Computed values

formula; space group; case; observed; theory; remark; result
A15 Nb3Ga; -; -; a = 5.164 Å (diffraction); DFT-PBEsol; -; lattice constant a 5.116 Å
BaSrHfTiO6; #25; -; -; r2SCAN+D3(BJ); -; Debye temperature from elastic wave velocities 533.4 K
Ni3Si (trinickel silicide); #221; (1 1 1) surface plane, 6.1 Å film; -; DFT (LDA); doubtful: it includes the strain energy of another functional's geometry; γ_surf 2.38 J m⁻²
Ru; -; (0001) film, about 8 Å thick, with Ir for the outermost Ru; -; vdW-DF-cx; -; WF 5.65 eV
Sb2Se2Te; #160; neutral Se monovacancy (3-fold site), under +3% of biaxial strain in the (0001) plane, 35-atom cell; -; PBE+D3(BJ); -; "average outward relaxation of the first-neighbor shell around the defect -0.052 Å; greatest distance moved by any host atom 0.092 Å"
B4SbP3; #215; -; -; DFT-PBE; -; V/N 13.2 Å3/atom
NaZnSb (sodium zinc antimonide); #129; substitutional Au on the Zn site, 1 in 8; -; DFT (r2SCAN); -; D(E) averaged from about 0.4 eV below to about 0.4 eV above EF 0.162 states/eV per atom
Heusler VMn2Al; Fm-3m; Ga substituting for Al, 12.5% Ga; -; PW91; doubtful: the average over energy may be far from the value at the Fermi level itself, and can even change the other way; spin polarization P close to the Fermi level -70.63 %